DFT results

According to PBEsol, cubic AuZrBeLi (F-43m) has a formation energy per atom of -0.28 eV atom⁻¹.
According to r²SCAN, Pd2CuSn4 (R-3m) (-1.6% biaxial strain in the (10-10) plane) has an electronic density of states near the Fermi level (within about 0.2 eV) of 0.346 states/eV per atom, a ΔE vs. the undeformed cell of 4.027 meV/atom and a mean in-plane stress σ∥ (positive = tensile) of -1.941 GPa.
According to r²SCAN, rhombohedral Al3GaInSb5 (R3m) has a directional harmonic mean hole mass ⟨1/mh*⟩⁻¹ of 0.146 mₑ.
At the PBEsol level, beta-mercury sulfide (F-43m) (+1% uniaxial strain along [001]) (remark: without LO-TO splitting) shows a highest-frequency Γ mode without LO–TO splitting of 179 1/cm. As measured, HgS (F-43m) has a highest zone-centre phonon of 177 cm⁻¹ (film, optical spectra).
At the revTPSS level, tetragonal Al4Co6VMn (I4/mmm) (remark: doubtful: it includes the strain energy of another functional's geometry) shows a formation energy per atom of -0.45 eV atom⁻¹.
At the PBEsol level, hexagonal PtLaAs (P63/mmc) (remark: without LO-TO splitting) shows a highest-frequency Γ mode without LO–TO splitting of 205 1/cm.
According to HSE06, monoclinic PtCoRuTa (P2/m) has a calculated electronic band gap of 0.00 eV.
According to PBEsol, monoclinic AuAgCuNa3C6 (Cm) has an atomic volume of 17.6 A^3/atom.
At the r²SCAN level, tetragonal Cu4Hg (I4/m) shows an electronic density of states near the Fermi level (within about 0.2 eV) of 0.273 states/eV per atom.
According to SG4, orthorhombic NiPtRu2 (Pmmm) has a compression modulus of 302 GPa.
At the rVV10 level, monoclinic Mo3S2SeTe3 (Cm) (at 6 GPa) shows an atomic volume of 20.8 A^3/atom.
At the r2SCAN+D3(BJ)+SOC level, trigonal Cu2YLaSi2 (P-3m1) shows an atomic volume of 19.6 A^3/atom.